First-principles data

wolframite-type MgMoO4 (space group P2/c), V substituting for Mo, 1 in 4 / HSE06 hybrid DFT / calculated widest gap in the density of states around EF: 2.879 eV / calculated occupied-unoccupied gap: 0.000 eV / net spin magnetic moment per cell: 1 μB / max. atomic spin moment ms: 0.314 μB [experimental value: MgMoO4 (C2/m): optical gap = 4.97 eV (the energy at which the edge's Urbach tails converge, from 100 to 500 K, by optical absorption, on a single crystal)]